Computed values

* Na$_6$ZnS$_4$ [P6$_3$mc, hexagonal]: r2SCAN+rVV10 crystallographic density D$_x$ 2.38 g/cm3, E$_{hull}$ (compound itself excluded from the hull) -19 meV per atom, cohesive energy of the solid 3.14 eV/atom
* MgHfSi [P4/nmm]: a learned potential, quasi-harmonic to first order, on a structure that the potential relaxed and DFT didn't MLIP-predicted CLTE at T = 300 K, averaged over the three axes 10.3 ppm/K, linear thermal expansivity α averaged over 300–1000 K with a machine-learned force field 11.1 ppm/K, Grüneisen γ (300 K, ML potential) 1.58, MLIP-predicted isochoric thermal pressure coefficient at 300 K 3.28 MPa/K, axial thermal expansivity along a at T = 300 K using a machine-learned force field 8.0 ppm/K, linear thermal expansivity parallel to b at T = 300 K (machine-learned force field) 8.0 ppm/K
* Re3Tc [P63/mmc]: DFT-LDA net magnetic moment μ 0.0 μB/atom
* SrHCl [P4/nmm]: the Bethe-Salpeter equation (on r2SCAN's bands) BSE binding energy of the lowest singlet exciton 0.535 eV, splitting between the lowest singlet and the lowest bright exciton 0.000 meV, first bright exciton's total oscillator strength 0.82 per nm³, lowest bright exciton oscillator strength for optimally polarised light 2.5 per nm³, E(S$_1$) − E(T$_1$) 403.6 meV
* cesium magnesium chloride [P6$_3$/mmc, hexagonal]: r2SCAN+rVV10 maximum phonon frequency ω$_{max}$ at the Gamma point (no NAC) 389 cm⁻¹, position of the strongest Raman peak between 120 and 400 cm⁻¹ 257 cm⁻¹, Raman efficiency of the most intense line between 120 and 400 cm⁻¹ 49.8 10⁻⁹ per cm and steradian, total Raman dS/dΩ (non-LO modes, 120–400 cm⁻¹) 78.1 10⁻⁹ per cm and steradian, fraction of the full spectrum's integrated Raman intensity due to the strongest line from 120 to 400 cm⁻¹ 55 %
* RbAuS [Cmcm, orthorhombic], gap: HSE06, wavelength: 589, thickness: 500: r2SCAN+rVV10 with independent particles and HSE06's gap, at long wavelengths long-wavelength refractive index (IPA) 2.16, long-wavelength birefringence in the independent-particle approximation 0.378
* HfBeB [P-6m2, hexagonal]: r2SCAN meta-GGA electrical resistivity of a square nanowire 8 nm wide at 300 K (r2SCAN) 20.4 uOhm cm
* IrSb3 [Im-3]: HSE06 hybrid DFT computed smallest direct band-gap energy E$_g$,dir 0.68 eV
* TlCuS [P4/nmm, tetragonal]: r2SCAN+rVV10 crystallographic density D$_x$ 8.11 g/cm3, E$_{hull}$ (compound itself excluded from the hull) 19 meV per atom, cohesive energy of the solid 3.52 eV/atom
* hematite (ferric oxide): r2SCAN meta-GGA volume per atom 10 Å³ per atom; vs measured: volume 10.06 Å³/atom (diffraction)
* chalcopyrite zinc tin phosphide [I-42d, tetragonal]: HSE06 hybrid DFT computed smallest direct band-gap energy E$_g$,dir 1.69 eV, crystallographic density D$_x$ 4.48 g/cm3, E$_{hull}$ (compound itself excluded from the hull) -19 meV per atom; vs measured: band gap 1.45 eV (chalcopyrite), density 4.53 g/cm³ (chalcopyrite, from lattice constants)
* NaSb$_3$O$_4$I$_2$ [Amm2, orthorhombic]: r2SCAN meta-GGA volume per atom 20 Å³ per atom